DFT results

crystal	symmetry	case	functional	remark	result	measured
SrMg₃SnN₄	Cm, monoclinic	(001) biaxial strain, ε = +1.5%	PBEsol	without LO-TO splitting	top zone-centre optical mode 698 1/cm	-
CuMgPtSb	F-43m	-	PET-OMAD-S (machine-learned potential)	-	heat of formation -0.26 eV/atom	-
Ga₂AlP₂As	I4̄m2, tetragonal	-	optB88-vdW	-	atomic volume 21.7 Å3/atom	-
H₄SnNI₃	R3, rhombohedral	-	sX-LDA	-	atomic volume 25.1 Å3/atom	-
LaFe₂Al	R3̄m, rhombohedral	-	mBEEF	-	calculated electronic band gap 0.00 eV	-
IrPt₃	I4/mmm, tetragonal	-	r2SCAN	-	phonon-limited in-plane resistivity ρab at 300 K 12.72 micro-ohm cm; phonon-induced electrical resistivity in the c direction at 300 K 21.02 micro-ohm cm; EPC constant λ 0.586; average distance an electron travels between collisions at 300 K 4.204 nm	-
Ba₂MgN₆C₆O₆	R3̄, rhombohedral	-	HSE06	-	a 6.972 angstrom; c 17.27 angstrom; mass density 3.776 g/cm³; average nearest-neighbour interatomic distance 1.487 angstrom	a = 6.979, c = 16.976 Å (153 K, diffraction)
2H-NbSe₂	-	(0001) biaxial strain, ε = +1.5%	GFN1-xTB (tight binding)	-	min. optical phonon freq. at Γ (imag. as negative) -39.99 1/cm	-
Ca₃Zn₅O₈	P3m1, trigonal	-	PBEsol	-	calculated electronic band gap 1.09 eV	-
NaGeH₃	P2₁/m, monoclinic	-	r2SCAN+D3(BJ)-ATM	-	average electronic part of the relative permittivity 3.939; static refractive index n(0) averaged over directions 1.985	-
BeZn₃At₈	C2, monoclinic	-	HSE06+D3	-	calculated electronic band gap 3.27 eV	-
RuWO5	Amm2	-	PBEsol	without LO-TO splitting	top zone-centre optical mode 902 1/cm	-